Calculations on Cd2PAt (space group I-42d) with r2SCAN meta-GGA yield a formation energy per atom of -0.44 eV/atom. Calculations on Hf2TiRh (space group P4/mmm) with DFT (PBEsol) yield a lowest zone-center optical phonon frequency (negative if imaginary) of 86.61 1/cm. With r2SCAN meta-GGA, we obtain for SrNiGaGe2 (space group I4mm) (using the SrNiSnGe2 cell parameters) an intrinsic resistivity at 300 K of 25.9 μΩ cm. Calculations on PbSc2GeO6 (space group R3) with HISS yield a calculated min. direct gap of 4.153 eV and a hole eff. mass (directional harmonic avg.) of 2.283 m_e. With r2SCAN meta-GGA, we obtain for Pt2PdCu3 (space group P4/mmm) a formation energy per atom of -0.14 eV/atom. In experiments on ScSb (Fm-3m) at ambient pressure, the volume is 25.05 Å³/atom (diffraction). Calculations on ScSb (space group P63/mmc) (P = 0.5 GPa) with DFT (PBEsol) yield an average volume per atom of 24.8 A^3/atom. Calculations on NbPt2Ag (space group P4/mmm) with HSE06 hybrid DFT yield a formation energy per atom of -0.40 eV/atom. Measurements on GeI2 (P-3m1) find a band gap of 2.59 eV (optical measurement). Calculations on 1T-GeI2 with rVV10 yield a calculated electronic band gap of 1.83 eV. In the lab, TiCo3 (Pm-3m) shows a = 3.613 Å (cubic). With r2SCAN meta-GGA, we obtain for L12 TiCo3 (space group Pm-3m) (remark: doubtful) a lattice parameter a of 3.587 angstrom, a crystal density of 8.086 g/cm3 and a mean NN distance of 2.536 angstrom. Calculations on Mg2Nb2Se7 (space group C2/m) with HSE06 hybrid DFT yield a Se-site bond distance averaged over the first neighbor shell of 2.619 angstrom. With DFT-LDA, we obtain for Sn2GeSi9 (space group P3m1) (+2.4% uniaxial strain along [0001]) an electronic DOS in a window of about ±0.4 eV centered on the Fermi energy of 0.141 states/eV per atom. With MACE-MPA-0 (machine-learned potential), we obtain for Sr2Al3Zn (space group R-3m) an average volume per atom of 23.2 A^3/atom. Measurements on unstrained ZnS (4H, P63mc) find a band gap of 3.85 eV. Calculations on 4H-ZnS (+1.6% strain applied along the [0001] axis) with HSE06 hybrid DFT yield a calculated electronic band gap of 3.34 eV. With DFT (PBEsol), we obtain for Sr2Ca4TeSe5 (space group C2/m) (remark: doubtful: it relaxed to a cell whose proportions differ from the given one's by over 8%) a polycrystalline longitudinal sound velocity of 4.539 km/s, a transverse sound velocity vt of the polycrystalline aggregate of 2.677 km/s and a ΘD (elastic) of 291.9 K. With PET-OMAD-S (machine-learned potential), we obtain for MgSn2S2Se (space group I4/mmm) (remark: without LO-TO splitting) a top zone-centre optical mode of 257 1/cm. Calculations on WAl3 (space group P4/mmm) with DFT-LDA yield a calculated electronic band gap of 0.00 eV. With SCAN+rVV10, we obtain for AuPd (space group P-6m2) (using the PtPd cell parameters) an electronic DOS in a window of about ±0.2 eV centered on the Fermi energy of 0.527 states/eV per atom and a mean magnitude of the group velocity on the Fermi surface of 6.347 10⁵ m/s. Calculations on TaW2B6 (space group R-3m) (-0.5% uniaxial strain along [11-20]) with mBEEF yield an electronic DOS in a window of about ±0.2 eV centered on the Fermi energy of 0.298 states/eV per atom, an E_strained − E_unstrained of 0.359 meV/atom and a σ (uniaxial, tension positive) of -2.681 GPa. With r2SCAN+D4, we obtain for InGaAlAs3 (space group P63mc) (remark: doubtful: it includes the strain energy of another functional's geometry) a formation energy per atom of -0.44 eV/atom. With PBEsol+D3(BJ), we obtain for Ca2MgTe3 (space group P-3m1) a formation energy per atom of -1.46 eV/atom. Calculations on SrAsH (space group P21/m) with HSE06 hybrid DFT yield a calculated min. direct gap of 1.394 eV. With r2SCAN meta-GGA, we obtain for W2TiSiC4 (space group P3m1) (+2% biaxial strain in the (0001) plane, other dimensions held) a mean NN distance of 1.978 angstrom, a minimum first-shell coordination distance d_min of W of 1.979 angstrom and a longest W bond length in the first coordination shell of 2.078 angstrom. Calculations on TaVSn2 (space group I4mm) (P = 1 GPa) with r2SCAN meta-GGA yield a volumetric strain of -0.879 %. With r2SCAN meta-GGA, we obtain for Zr3GeO8 (space group P-43m) a crystal density of 6.057 g/cm3, a mean NN distance of 1.960 angstrom, a lattice parameter a of 5.066 angstrom and a mean Ge-site bond distance (CN = 4) of 1.782 angstrom. With DSH, we obtain for Cu2Al2SO3 (space group Pm) a calculated electronic band gap of 1.41 eV. Calculations on NaBaTi2O6 (space group P4/mmm) with DFT-LDA yield a calculated electronic band gap of 0.00 eV. With HSE06 hybrid DFT, we obtain for KNa2P (space group Pmmn) (biaxial ε∥ = +1.5%, (001) plane) a lattice parameter a of 4.997 angstrom, a b lattice parameter of 6.542 angstrom, a cell parameter along the c axis of 6.949 angstrom, a crystal density of 1.697 g/cm3, a mean NN distance of 3.049 angstrom and a minimum first-shell coordination distance d_min of P of 2.914 angstrom. With r2SCAN-L, we obtain for Mg6Zn2N (space group Fm-3m) a formation energy per atom of -0.25 eV/atom. Calculations on InGa3N4 (space group P-4m2) (+1.5% strain applied along the [100] axis) with r2SCAN meta-GGA yield a cell parameter along the c axis of 9.230 angstrom, a crystal density of 6.319 g/cm3, a mean NN distance of 1.987 angstrom, a minimum first-shell coordination distance d_min of N of 1.962 angstrom, a longest N bond length in the first coordination shell of 2.139 angstrom and a ⟨ε⊥⟩ of -0.406 %. Calculations on Hg5SSeTe3 (space group R3m) (-1% strain applied along the [0001] axis) with HSE12 yield a calculated electronic band gap of 0.00 eV. With GW (G₀W₀@r2SCAN), we obtain for KNaTl2I4 (space group P2/m) a calculated electronic band gap of 4.48 eV. Calculations on MgLu2N (space group P63/mmc) (using the MgSc2N cell parameters) with HSEsol (remark: doubtful: the k-mesh, or the interpolation on it, may be too coarse) yield an electronic DOS in a window of about ±0.2 eV centered on the Fermi energy of 0.727 states/eV per atom.